Tersoff (force field) gives R8 silicon a volume of 18.2 Å³/atom. In experiments on Si (Fd-3m), the volume is 20.02 Å³/atom (diffraction). GGA-PBE gives ordered Ge₀.₅Si₀.₅O₂ (Pmmm) a volume of 8.9 Å³/atom. GGA-PBE gives ordered Sn₀.₅Ge₀.₅O₂ (Pmn2₁) a volume of 11.2 Å³/atom. PET-OMAD-S (machine-learned potential) gives delta′-niobium nitride (P6₃/mmc) a volume of 10.7 Å³/atom. Measurements on it find a volume of 10.55 Å³/atom (diffraction). PET-OMat-S+D3(BJ) (machine-learned potential) gives In2PAs (F-43m) a volume of 27.0 Å³/atom. PET-OMat-S (machine-learned potential) gives cubic perovskite yttrium orthoaluminate a volume of 10.2 Å³/atom. In experiments on YAlO3 (P63/mmc), the volume is 12.34 Å³/atom (diffraction). GGA-PBEsol gives MnNiF4 (Cmmm) a volume of 11.9 Å³/atom. rev-vdW-DF2 gives GeMo₂SnTe₆ (R3) ((0001)-plane biaxial strain: -1.5%) a volume of 28.8 Å³/atom.